{"formula": "monoclinic CaTlInBr4", "sg": "Cm, monoclinic", "xc": "PBEsol", "direction-averaged optical dielectric constant": 4.383, "isotropically averaged refractive index n(λ → ∞)": 2.093}
{"formula": "rhombohedral MgTaN2", "sg": "R-3m, rhombohedral", "xc": "SG4", "in-plane ρλ product [10⁻¹⁶ Ω m²]": 8.138, "product of resistivity and electron mean free path along the c direction [10⁻¹⁶ Ω m²]": 36.55}
{"formula": "monoclinic Ag4TiTe3S", "sg": "Cm, monoclinic", "xc": "r2SCAN+rVV10+SOC", "ΔEf [eV per atom]": -0.35}
{"formula": "tetragonal SnSe2", "sg": "I-42d, tetragonal", "observed": "SnSe2 (P-3m1): volume 25.73 Å³/atom (diffraction)", "xc": "PET-OMat-S+D3(BJ) (machine-learned potential)", "remark": "doubtful: it relaxed to a cell whose proportions differ from the given one's by over 8%", "V/N [Å³/atom]": 29.6}
{"formula": "BaMg2In2", "sg": "I4/mmm", "case": "on the lattice of BaMg2Au2", "xc": "PBEsol", "mean density of states in a window of roughly ±0.2 eV centred on EF [states/eV per atom]": 0.612}
{"formula": "hexagonal GdCuO2", "sg": "P63/mmc, hexagonal", "case": "-3% equibiaxial strain in (0001)", "xc": "PBEsol", "remark": "without LO-TO splitting", "highest optical phonon frequency at Γ [cm⁻¹]": 725}
{"formula": "hexagonal Zr3C2As", "sg": "P63/mmc, hexagonal", "case": "lattice fixed to that of Ti3C2As", "xc": "PBEsol", "electrical resistivity at 300 K [micro-ohm cm]": 19.7}
{"formula": "rhombohedral W2CoIr3", "sg": "R-3m, rhombohedral", "xc": "HSE06", "remark": "not the ground state", "V/N [Å³/atom]": 14.6}
{"formula": "Sr2Mg2SiGe", "sg": "Pmc21", "xc": "optPBE-vdW", "V/N [Å³/atom]": 25.8}
{"formula": "tetragonal Pd8B3C", "sg": "P422, tetragonal", "xc": "HSE06", "minimum optical phonon frequency ω_min at the Γ point (imaginary modes negative) [cm⁻¹]": -195.8}
{"formula": "orthorhombic MnFeIrSn", "sg": "Pmmm, orthorhombic", "xc": "MACE-MPA-0 (machine-learned potential)", "ΔEf [eV per atom]": -0.03}
{"formula": "monoclinic Y2C3N6", "sg": "C2/m, monoclinic", "case": "-2.4% equibiaxial strain in (001)", "xc": "r2SCAN", "computed smallest direct gap [eV]": 2.898}
{"formula": "ScSbSe3", "sg": "P21/m", "case": "+1% uniaxial strain along [100]", "xc": "LDA", "V/N [Å³/atom]": 25.1}
{"formula": "monoclinic ordered Sc0.5Al0.5N", "sg": "C2/m, monoclinic", "xc": "HISS", "V/N [Å³/atom]": 11.4}
{"formula": "VGe2", "sg": "I4/mmm", "xc": "SOGGA11", "minimum optical phonon frequency ω_min at the Γ point (imaginary modes negative) [cm⁻¹]": 169.9}
{"formula": "tetragonal K2MgCdP2", "sg": "P-4m2, tetragonal", "case": "lattice fixed to that of K2MgCdAs2", "xc": "GW (G0W0@r2SCAN)", "computed smallest direct gap [eV]": 1.679}
{"formula": "trigonal Hf2PtS6", "sg": "P-3m1, trigonal", "case": "uniaxial strain ∥ [11-20]: +1%", "xc": "rVV10", "V/N [Å³/atom]": 21.7}
{"formula": "TiMn2Ga", "sg": "Fm-3m", "xc": "r2SCAN", "remark": "doubtful", "mean density of states in a window of roughly ±0.2 eV centred on EF [states/eV per atom]": 0.707, "average Fermi velocity [10⁵ m/s]": 4.161, "spin polarization ratio near the Fermi energy [%]": -27.05, "maximum local spin moment [μ_B]": 3.259}
{"formula": "rhombohedral LaNiZnAl", "sg": "R3m, rhombohedral", "xc": "r2SCAN+rVV10", "V/N [Å³/atom]": 19.8}
{"formula": "tetragonal Ga2AlBN4", "sg": "P-42m, tetragonal", "xc": "PBEsol", "ε(0)": 10.3}
{"formula": "orthorhombic Ag2AsS3", "sg": "Imm2, orthorhombic", "case": "-1.5% equibiaxial strain in (100)", "xc": "PET-OMat-S (machine-learned potential)", "V/N [Å³/atom]": 22.7}
{"formula": "ScBrI2", "sg": "P21/m", "xc": "r2SCAN+D3(BJ)", "ε(0)": 7.6}
{"formula": "Pb2TeCl2", "sg": "P-3m1", "xc": "WC", "V/N [Å³/atom]": 30.3}
{"formula": "trigonal KNaAg2Se2", "sg": "P-3m1, trigonal", "xc": "PBEsol", "V/N [Å³/atom]": 24.0}
{"formula": "monoclinic BaCaMg4Sb2Bi2", "sg": "Cm, monoclinic", "xc": "r2SCAN", "ΔEf [eV per atom]": -0.82}
{"formula": "monoclinic La3Y2Ta2O12", "sg": "Cm, monoclinic", "xc": "r2SCAN", "ΔEf [eV per atom]": -3.57}
{"formula": "Pb5S4Te", "sg": "R-3m", "case": "+1% biaxial strain in the (11-20) plane", "xc": "HSE06", "V/N [Å³/atom]": 28.4}
{"formula": "tetragonal PtPd2In3", "sg": "P4/mmm, tetragonal", "xc": "PET-MAD-S 1.6 (machine-learned potential)", "V/N [Å³/atom]": 17.6}
{"formula": "monoclinic Au2N2C2SO", "sg": "Pm, monoclinic", "case": "lattice fixed to that of Ag2N2C2SO", "xc": "rVV10", "computed smallest direct gap [eV]": 2.117}
{"formula": "tetragonal CoPt8", "sg": "I4/mmm, tetragonal", "xc": "LDA", "remark": "doubtful: it includes the strain energy of another functional's geometry", "ΔEf [eV per atom]": -0.02}
{"formula": "monoclinic Si3C2", "sg": "Cm, monoclinic", "case": "+0.8% equibiaxial strain in (001)", "xc": "LDA", "mean density of states in a window of roughly ±0.2 eV centred on EF [states/eV per atom]": 0.152}
{"formula": "trigonal LiBiF6", "sg": "P312, trigonal", "xc": "PBEsol", "computed electronic band gap [eV]": 2.83}